Computed values

Within PET-OMat-S+D3(BJ) (machine-learned potential), a neutral Te monovacancy (V_{Te}) in Cd4S2SeTe (No. 160) (32-atom cell, from the pure elements) is found to have a formation energy E_f of 1.8 eV. Within r2SCAN, a neutral H interstitial in K6Si2O7 (P21/c) (30-atom cell, from the pure elements) is found to have a formation energy E_f of 2.2 eV. N-site Se (Se_{N}) (site 1 of 2) in β-Si3N4 (No. 176) (1 in 16) was studied in PBEsol, where its a-axis lattice constant equals 7.780 angstrom, its c lattice constant equals 2.944 angstrom, its mean dopant-site bond length (CN = 3) equals 2.289 angstrom and its ΔV/V (per-atom volumes) equals 5.226 %. Within PBEsol, PdNiSi (No. 156) is found to have an a-axis lattice constant of 3.951 angstrom, a c lattice constant of 5.590 angstrom, a mass density of 8.490 g cm⁻³, a mean distance to the closest neighbouring atom of 2.352 angstrom and a smallest interatomic separation of 2.230 angstrom. Pd2PtCo3O6 (No. 12) was studied in PBEsol, where its volume equals 10 Å³/atom. Within PBE, O-site Cl (Cl_{O}) (next to 4 Be) in Be3CuO4 (No. 38) (1 in 16) is found to have a substitution energy E_sub of 1.8 eV. Within PBE+D3, a neutral Se monovacancy (V_{Se}) (3-fold site) in Sb2Se3 (No. 62) (40-atom cell, Se-rich) (remark: doubtful: it includes the strain energy of another functional's geometry) is found to have a formation energy E_f of 1.5 eV. A neutral N monovacancy (V_{N}) (next to 1 Mo and 3 W) in WMoN2 (No. 156) (36-atom cell) was studied in PBE, where its DOS near E_F (about ±0.4 eV) equals 0.665 states/eV per atom. The (0001) surface of SnO2 (No. 152) (8.3 Å film) was studied in r2SCAN (remark: doubtful: it includes the strain energy of another functional's geometry), where its surface energy σ equals 0.6 J/m2. A sheet of BiSbSeTe2 was studied in vdW-DF2, where its effective mass of electrons equals 0.10 m_0. Within PBE0@PBE, the (110) surface of B3 ZnO (9.8 Å film) is found to have a computed band gap of 3.4 eV. When bulk ZnO (zinc blende, F-43m) is measured, the band gap is 3.27 eV. A (010) film of HfVO4 (about 13 Å thick ({110} on the underlying tetragonal axes), with Se for the outermost O) was studied in PBEsol, where its mean distance to the closest neighbouring atom equals 1.993 angstrom, its thickness between the outermost atoms equals 14.05 angstrom and its distance from a substituent to the closest unsubstituted atom of the slab equals 2.470 angstrom. The (110) surface of YNbPd (I4mm) (4.6 Å film) was studied in PBE (remark: doubtful: it includes the strain energy of another functional's geometry), where its surface energy σ equals 1.3 J/m2. S-site As (As_{S}) (site 3 of 3) in Lu4S5O (No. 5) (20% As) was studied in mBJ, where its total spin magnetic moment of the cell equals 1 μB and its maximum atom-resolved spin moment equals 0.374 μB. Within PBEsol, the (100) surface of rutile CrO2 (No. 136) (8.8 Å film) is found to have a magnetic moment of 0.7 μB/atom. Within PBEsol, a neutral Rb self-interstitial (Rb_{i}) in Cs3Rb3Cl3IBr2 (No. 35) (36-atom cell, from the pure elements) is found to have a formation energy E_f of 3.0 eV. Within LDA, the (110) surface of B11 TiAg (P4/nmm) (8.1 Å film) is found to have a DOS near E_F (about ±0.2 eV) of 1.132 states/eV per atom. Within PBEsol, ScNbO4 (No. 88) is found to have a mass density of 5.195 g cm⁻³, a mean distance to the closest neighbouring atom of 1.930 angstrom, an a-axis lattice constant of 4.980 angstrom, a c lattice constant of 10.41 angstrom and a mean bond length at the Sc site for 8-fold coordination of 2.214 angstrom. Cr3Si-type Nb3Al was studied in PBEsol, where its DOS near E_F (about ±0.4 eV) equals 1.259 states/eV per atom. A sheet of HgSbSe3 was studied in PBEsol, where its effective mass of electrons equals 0.13 m_0. Ca2Pt3O8 (No. 166) was studied in PBE, where its a-axis lattice constant equals 6.293 angstrom and its c lattice constant equals 15.44 angstrom. When Ca2Pt3O8 (R-3m) is measured, a = 6.196, c = 15.404 Å (diffraction). Within MACE-MPA-0 (machine-learned potential), a neutral Ir monovacancy (V_{Ir}) (site 1 of 2) in RhIr3O8 (No. 10) (24-atom cell, from the pure elements) is found to have a formation energy E_f of 3.3 eV. Tl2SnF6 (P-3m1) was studied in PBE, where its direction-averaged optical dielectric constant equals 2.827, its n_avg (long-wavelength limit, mean over directions) equals 1.681 and its Δn (n_e − n_o) equals -0.039. Within r2SCAN, Al-site Ge (Ge_{Al}) (next to 1 As and 3 P) in Ga3Al2P3As2 (No. 8) (1 in 6) is found to have a computed largest spacing between adjacent energy levels near the Fermi level of 1.468 eV and a computed energy gap between occupied and unoccupied states of 0.000 eV. The (10-10) surface of Be2GaTi3 (No. 164) (11.0 Å film) was studied in PBEsol, where its mean distance to the closest neighbouring atom equals 2.467 angstrom, its z_max − z_min of the slab's atomic positions equals 9.815 angstrom and its smallest interatomic separation equals 2.379 angstrom. Within PBEsol, SrCa4 (No. 87) (remark: doubtful: the average over energy may be far from the value at the Fermi level itself, and can even change the other way) is found to have a DOS near E_F (about ±0.4 eV) of 1.203 states/eV per atom. SnS2 (Fd-3m) was studied in PBE0@PBE, where its computed band gap equals 2.7 eV. In the lab, SnS2 (P-3m1) shows a band gap of 2.1 eV (n-type). α-Ga2O3 was studied in HSE06@PBE, where its computed lowest direct band-gap energy E_dir equals 4.607 eV. As measured, Ga2O3 (R-3c) has a smallest direct gap of 5.32 eV (corundum). InAl3Ga2N6 (No. 8) was studied in r2SCAN+D3(BJ) (remark: doubtful: it includes the strain energy of another functional's geometry), where its formation energy referenced to the Cm phases of InGa5N6 and InAl5N6 equals 1.250 meV/atom. NiCo2SiGe (No. 187) was studied in PET-OMat-S (machine-learned potential), where its bulk modulus equals 182 GPa. The (11-20) surface of In3PAs2 (No. 156) (6.4 Å film) was studied in PBE (remark: doubtful: it includes the strain energy of another functional's geometry), where its surface energy σ equals 0.5 J/m2. The (010) surface of Nb2GeS (No. 44) (6.9 Å film) was studied in optB86b-vdW, where its electron work function equals 4.6 eV.